Simulation summary

Crystal & Symmetry & System & expt. & Method & Result \\
\hline
C8H8Br4 & P21/c & at 0.5 GPa & - & DD-PBE0 & calculated minimum vertical band gap 5.689 eV \\
ordered Ge$_{0.5}$Si$_{0.5}$O$_2$ & Fdd2 & uniaxially strained by +3% along [001], zero transverse strain & - & AM05 & calculated minimum vertical band gap 4.307 eV \\
NaGaCl$_3$Br & Cm & uniaxially strained by -3.6% along [010], zero transverse strain & - & evGW0@r2SCAN & calculated minimum vertical band gap 7.359 eV \\
C$_2$N$_2$Se$_3$ & Pnma & - & - & HSE06+D3(BJ) & calculated minimum vertical band gap 2.996 eV \\
GaAl$_2$B$_2$As$_5$ & R3m & - & - & SCAN & calculated minimum vertical band gap 0.610 eV \\
ScGe$_2$BiSe$_5$ & R3m & - & - & DFT-HSE06 & calculated minimum vertical band gap 0.554 eV \\
C$_5$H$_5$FBrN & P2$_1$/m & at 1.5 GPa & - & HSE06+D3 & calculated minimum vertical band gap 3.562 eV; harmonic average of the effective mass of holes over crystal directions 1.914 m_0 \\
Pb$_3$Zn$_5$S$_6$Te$_2$ & P3m1 & constrained to the Cd$_3$Zn$_5$S$_6$Te$_2$ lattice & - & HISS+SOC & calculated minimum vertical band gap 1.485 eV \\
antimony telluride & R-3c & under uniaxial strain of -1% in the [1-100] direction & - & r2SCANh & calculated minimum vertical band gap 1.226 eV; strain energy per atom -30.03 meV atom⁻¹; axial stress under uniaxial loading (tensile positive) 0.453 GPa \\
Ba$_2$MgSO$_6$ & Fm-3m & constrained to the Sr$_2$MgSO$_6$ lattice & - & DFT-PBEsol & calculated minimum vertical band gap 2.277 eV \\
cubic HfO2 & Fm-3m & - & HfO2 (monoclinic, P21/c): smallest direct gap 5.61 eV (powder, 300 K, diffuse reflectance) & HSEsol & calculated minimum vertical band gap 5.348 eV \\
PbZn3S3Te & R3m & - & - & DFT-HSE06 & calculated minimum vertical band gap 1.967 eV \\
C$_8$H$_{26}$Al$_2$N$_4$ & P-1 & under biaxial strain of +2% in the (001) plane & - & r2SCANh & calculated minimum vertical band gap 4.965 eV \\
carbon diselenide & P4$_2$/mnm & at 1.5 GPa & - & rVV10 & calculated minimum vertical band gap 1.657 eV \\
CH$_2$ClI & Pna2$_1$ & under biaxial strain of -0.5% in the (001) plane & - & HSE06+D3(BJ) & calculated minimum vertical band gap 4.668 eV; harmonic average of the effective mass of holes over crystal directions 2.459 m_0 \\
Ca$_3$OTe$_2$ & P-3m1 & - & - & DFT-HSE06 & calculated minimum vertical band gap 1.893 eV; harmonic average of the effective mass of holes over crystal directions 0.355 m_0 \\